Simulation summary

BaTiRhP2 [I-4m2] by DFT-PBEsol => volume 20.0 Å³/atom
Ge2BiSbSe5 [Cm] by PET-MAD-S 1.6 (machine-learned potential) => volume 27.6 Å³/atom
LaZrSi [P4/nmm] by PET-OMAD-S (machine-learned potential) => volume 24.1 Å³/atom
Ta3NbFe12 [Im-3m] by SevenNet-0 (machine-learned potential) => volume 13.0 Å³/atom
plumbous oxide [P2_12_12_1] by MACE-MPA-0 (machine-learned potential) => volume 21.0 Å³/atom [experimental value: PbO (P4/nmm): volume = 19.83 Å³/atom (295 K, diffraction)]
Sc2Rh4ZnAgB [I4mm] by hybrid DFT (HSE06) => volume 14.5 Å³/atom
MgCdZnHgS4 [I-4] by DFT (r2SCAN) => volume 23.2 Å³/atom
Ag2Al3 [P-3m1] by PET-MAD-S 1.6 (machine-learned potential) => volume 17.8 Å³/atom
CdZnSi2As4 [I-4] by DFT-PBEsol => volume 22.5 Å³/atom
Sr2BaCa3N2Sb2 [Fmmm] by DFT (LDA) => volume 24.7 Å³/atom
Ca3Bi3As2PSe3 [Cm] by hybrid DFT (HSE06) => volume 26.7 Å³/atom
Nb2WS4Se2 [Cm] by BEEF-vdW => volume 21.3 Å³/atom
Zr4C2PSe [P-6m2] by SevenNet-0 (machine-learned potential) => volume 16.3 Å³/atom
KHg2AlS4 [I222] by DFT (r2SCAN) => volume 26.1 Å³/atom
AlGa4N3As2 [P1] by DFT (r2SCAN) => volume 14.9 Å³/atom
Ca2HfO4 [Pbam] by vdW-DF-C09 => volume 13.0 Å³/atom
LaYMn2Al6 [Fm-3m] by DFT (r2SCAN) => volume 19.0 Å³/atom
MgTaGe [P4/nmm] by DFT (r2SCAN) => volume 18.6 Å³/atom
RaBiO2I [Cmcm] by DFT (r2SCAN) => volume 27.0 Å³/atom
Pd3NiGe8 [C2] by DFT (r2SCAN) => volume 16.8 Å³/atom
CaMgMo2O8 [P422] by WC => volume 11.6 Å³/atom
Ba4SbTe2Cl [I4/mmm] by hybrid DFT (HSE06) => volume 42.4 Å³/atom
Hf3TiNi4Ga2Bi2 [C2] by DFT (r2SCAN) => volume 17.9 Å³/atom
ScHfRuCo [F-43m] by r2SCAN+rVV10 => volume 15.7 Å³/atom
MgSnCoF6 [P312] by CHGNet 0.3.0 (machine-learned potential) => volume 14.3 Å³/atom
Ti2Ge [P-62m] by CHGNet 0.3.0 (machine-learned potential) => volume 16.4 Å³/atom
ZrRuIn [Cmcm] by DFT-PBEsol => volume 18.6 Å³/atom
BeAg2Cl4 [I-42m] by GFN1-xTB (tight binding) => volume 26.8 Å³/atom
Cu2HgSiO4 [Pmn2_1] by SG4 => volume 11.8 Å³/atom
Y6Cu4AgAu [I4/mmm] by DFT-PBEsol => volume 21.0 Å³/atom
Cd4SnS4Se [R3m] by DFT (r2SCAN) => volume 21.6 Å³/atom
HfTiCu [P4/nmm] by DFT (r2SCAN) => volume 16.8 Å³/atom